First-principles data

| compound | symmetry | case | functional | result | measured |
|---|---|---|---|---|---|
| Na2Be2AsP | Pmma | - | HSEsol | computed minimum direct energy gap 1.98 eV; mass density 2.67 g/cc; decomposition energy ΔE_d (compound minus competing phases) 3 meV atom⁻¹ | - |
| t-zirconia | - | - | diffusion Monte Carlo on cohesion (with LDA's fixed nodes, against r2SCAN+rVV10) | diffusion Monte Carlo correction to the cohesive energy -0.05 eV per atom | - |
| Fe₃O₄ (iron(II,III) oxide) | I4₁/amd, No. 141 | u: 7.2, double counting: following, kelvin: 600 | PBEsol+DMFT at 600 K with U = 7.2 eV and no U on the anions | proportion of states on the magnetic ions at the poorer edge of the DMFT band gap, defined as 0 if the gap is absent or set by a broad band 32 % | - |
| Ti₃MnOs₃Ir | R3̄m, No. 166 | - | r²SCAN | maximum local moment m_max 3.56 μ_B; magnetisation μ_0M 0.39 T; abs(P(E_F)) 52 %; energy gain of the FM state over the most stable alternative spin configuration 81.3 meV per magnetic atom | - |
| BaAu2SnSe4 | I222 | - | GGA-PBE | mass density 6.55 g/cc; decomposition energy ΔE_d (compound minus competing phases) -17 meV atom⁻¹; cohesive energy 3.43 eV per atom | - |
| Ga2(HPO3)3 | P1 | - | GGA-PBE | net magnetic moment μ 0.00 μ_B/atom | - |
| Pb₂O₃ (lead sesquioxide) | R3̄, No. 148 | - | an optimally tuned hybrid (PBE-based) | tuned short-range exact-exchange mixing parameter 17.5 %; second central moment of the Wannier function used in the tuning procedure 1.10 Å² | - |
| magnesium metasilicate perovskite | - | - | r²SCAN | mass density 4.10 g/cc; decomposition energy ΔE_d (compound minus competing phases) 201 meV atom⁻¹; cohesive energy 5.85 eV per atom | density 4.108 g/cm³ (orthorhombic perovskite, single crystal, 298 K) |
| KCO₂F (potassium fluoroformate) | Cm, No. 8 | - | PBE0 | computed minimum direct energy gap 7.88 eV; mass density 2.09 g/cc; decomposition energy ΔE_d (compound minus competing phases) 22 meV atom⁻¹ | - |
| rhombohedral lanthanum cobalt manganite | - | - | r2SCAN+U | maximum local moment m_max 2.76 μ_B; magnetisation μ_0M 0.59 T | La2CoMnO6 (P21/c): saturation moment per atom 0.568 μB (powder, 5 K, vibrating-sample magnetometry at 5 T) |
| Cu3Au-type Ni₃Sn | - | - | r²SCAN | mass density 9.76 g/cc; decomposition energy ΔE_d (compound minus competing phases) 6 meV atom⁻¹; cohesive energy 4.43 eV per atom; total DOS at the Fermi energy 0.53 per eV per atom | - |
| Co2Be3Si | P63/mmc | - | the learned potential PET-OMATPES, at its own relaxed structure and not DFT's | V_0 (MLIP-relaxed structure) 8.98 Å3/atom; E_f (MLIP energies, MLIP-relaxed geometries) -0.209 eV per atom; MLIP energy above competing phases (MLIP-relaxed structures) 147 meV atom⁻¹ | - |
| KGeOsO₅ | C2/c, No. 15 | - | r²SCAN | maximum local moment m_max 1.35 μ_B; magnetisation μ_0M 0.33 T | - |
| EuAl(BO3)2 | R-3 | U: 5, valence: 3 | r2SCAN+U, with Eu³⁺ and U = 5 eV | top of the occupied 4f states (r2SCAN+U) -3.9 eV; bottom of the unoccupied 4f states (r2SCAN+U) 1.9 eV | - |
| Al4TiO8 | C2/m | - | HSE | computed minimum direct energy gap 4.28 eV; mass density 3.58 g/cc; decomposition energy ΔE_d (compound minus competing phases) 17 meV atom⁻¹ | - |
| BOF (boron oxyfluoride) | P3m1, No. 156 | - | r2SCAN+D4 | V/N 8.0 Å3/atom | - |